First-principles data

HSE06 gives Ca3Al3Si2TaO14 [P321] a lattice parameter a of 8.033 Å and a lattice parameter c of 4.913 Å.
r2SCAN predicts that orthorhombic Al5As3Se3 [Pmm2] has a lattice parameter a of 3.951 Å, a unit-cell edge length b of 11.84 Å, a lattice parameter c of 5.659 Å, a mass density of 3.743 g/cm^3, an average nearest-neighbor distance of 2.401 Å and a mean bond length at the Al site for 4-fold coordination of 2.437 Å.
r2SCAN gives tetragonal ordered Sr0.25Ca0.75Au [P4/mmm] a lattice parameter a of 5.199 Å and a lattice parameter c of 7.263 Å.
r2SCAN+D3(BJ) gives monoclinic BiSb2ScTe6 [Cm] a lattice parameter a of 7.382 Å, a unit-cell edge length b of 4.262 Å and a lattice parameter c of 20.88 Å.
PBEsol gives cubic Co4MnTi [F-43m] a lattice parameter a of 6.540 Å.
r2SCAN+D3(BJ) gives a Bi_Ge center in orthorhombic copper germanate [Pmma] (x_Bi = 25%) (remark: not the ground state) a lattice parameter a of 8.184 Å, a unit-cell edge length b of 3.026 Å, a lattice parameter c of 4.905 Å, a doped-site bond distance d_avg, averaged over the 4 nearest neighbours of 2.073 Å and a change in average atomic volume of 3.480 %.
When InBr (Cmcm) is measured, a = 4.46, b = 12.39, c = 4.73 Å (diffraction, on the paper's own axes). PBEsol predicts that orthorhombic InBr (indium(I) bromide) [Cmcm] has a lattice parameter a of 4.466 Å, a unit-cell edge length b of 12.03 Å and a lattice parameter c of 4.500 Å.
r2SCAN gives a Cu_Mg center (next to 3 Ga, 2 Mg and 3 Zn) in hexagonal Ga3Mg10Zn3 [P-62m] (1 out of 20) a lattice parameter a of 7.963 Å, a lattice parameter c of 5.528 Å, a doped-site bond distance d_avg, averaged over the 8 nearest neighbours of 2.652 Å and a change in average atomic volume of -2.775 %.
r2SCAN gives monoclinic AgBiW2O8 (silver bismuth tungstate) [C2/m] a lattice parameter a of 10.20 Å, a unit-cell edge length b of 11.06 Å and a lattice parameter c of 7.272 Å.
HSE06 predicts that RaFAt [P4/nmm] has a lattice parameter a of 4.821 Å and a lattice parameter c of 8.610 Å.
Experimentally, Ag (P63/mmc) has a = 2.93, c = 4.79 Å (diffraction). r2SCAN gives hcp elemental silver a lattice parameter a of 2.909 Å and a lattice parameter c of 4.731 Å.
PBEsol predicts that an Ag_Pd center in monoclinic Fe3NiPd4 [C2/m] (1 out of 16) has a lattice parameter a of 5.341 Å, a unit-cell edge length b of 5.343 Å, a lattice parameter c of 7.828 Å, a doped-site bond distance d_avg, averaged over the 12 nearest neighbours of 2.675 Å and a change in average atomic volume of 0.426 %.
r2SCAN+rVV10 predicts that a Zr_Nb center in 1T-niobium diselenide [P-3m1] (x_Zr = 25%) has a lattice parameter a of 3.561 Å, a lattice parameter c of 6.229 Å, a doped-site bond distance d_avg, averaged over the 6 nearest neighbours of 2.663 Å and a change in average atomic volume of 3.509 %.
r2SCAN predicts that hexagonal C2Nb4SSn [P-6m2] has a lattice parameter a of 3.299 Å, a lattice parameter c of 12.64 Å, a mass density of 7.618 g/cm^3, an average nearest-neighbor distance of 2.350 Å and a minimum interatomic distance of 2.188 Å.
r2SCAN predicts that a Ga_Ge center (4-fold site) in tetragonal BaGe3Ir [I4mm] (1 out of 15) has a lattice parameter a of 4.566 Å, a lattice parameter c of 10.24 Å, a doped-site bond distance d_avg, averaged over the 4 nearest neighbours of 2.678 Å and a change in average atomic volume of 0.214 %.
r2SCAN predicts that tetragonal BiLa4Sb3 [I4/mmm] has a lattice parameter a of 6.588 Å and a lattice parameter c of 13.17 Å.